Within PBE, tetragonal CrF₆K₂Mg (space group I4/mmm) (at 2.5 GPa) is found to have an atomic volume of 13.8 Å3/atom.
Within SevenNet-l3i5 (machine-learned potential), orthorhombic HfO₈Ti₂Zr (space group Pmmm) is found to have an atomic volume of 11.9 Å3/atom.
orthorhombic CaO₆SrTi₂ (space group Cmmm) was studied in SevenNet-l3i5 (machine-learned potential), where its atomic volume equals 11.9 Å3/atom.
Within GFN1-xTB (tight binding), rhombohedral GeSn (space group R3m) is found to have an atomic volume of 28.7 Å3/atom.
KLaSn2O6 (space group P4/mmm) was studied in PBEsol, where its atomic volume equals 13.4 Å3/atom.
Within r2SCAN+D3(BJ), rhombohedral lithium metaphosphate (space group R3m) is found to have an atomic volume of 14.5 Å3/atom. In experiments on LiPO3 (P21/c), the volume is 11.91 Å³/atom (diffraction).
cubic BaTiO3 (space group Pm-3m) (-1% biaxial strain in the (111) plane) was studied in rigid-ion Morse (force field), where its atomic volume equals 12.6 Å3/atom. In experiments on unstrained BaTiO3 (Pm-3m), the volume is 13.14 Å³/atom (298 K, diffraction).
Within SevenNet-l3i5 (machine-learned potential), tetragonal Br₆Cs₂InP (space group P4/mmm) is found to have an atomic volume of 34.8 Å3/atom.
rhombohedral Fe₄MgNiO₈ (space group R3m) (-2.4% biaxial strain in the (0001) plane) was studied in MACE-MPA-0 (machine-learned potential) (remark: not the ground state), where its atomic volume equals 10.9 Å3/atom.
Within r2SCAN, orthorhombic AlGaNP (space group Pmm2) is found to have an atomic volume of 15.1 Å3/atom.
tetragonal iron (space group I4/mmm) (+2.4% uniaxial strain along [001]) was studied in MACE-MPA-0 (machine-learned potential), where its atomic volume equals 10.5 Å3/atom. Experiment gives unstrained Fe (Im-3m) a volume of 11.70 Å³/atom (8 K, diffraction).
orthorhombic BrCd₄PTe₂ (space group Pmm2) was studied in PBE, where its atomic volume equals 34.0 Å3/atom.
Ge3Si3N8 (space group R3) was studied in PBE, where its atomic volume equals 10.7 Å3/atom.
orthorhombic cesium monosilicide (space group Cmcm) was studied in PBEsol, where its atomic volume equals 36.3 Å3/atom. In experiments on CsSi (P-43n), the volume is 38.53 Å³/atom (293 K, diffraction).
Within PET-MAD-S 1.6 (machine-learned potential), trigonal Al₂BSb₄Sc (space group P3m1) is found to have an atomic volume of 27.9 Å3/atom.
Within MACE-MPA-0 (machine-learned potential), orthorhombic CS₂Ta₃ (space group Amm2) (remark: doubtful: it relaxed to a cell whose proportions differ from the given one's by over 8%) is found to have an atomic volume of 15.4 Å3/atom.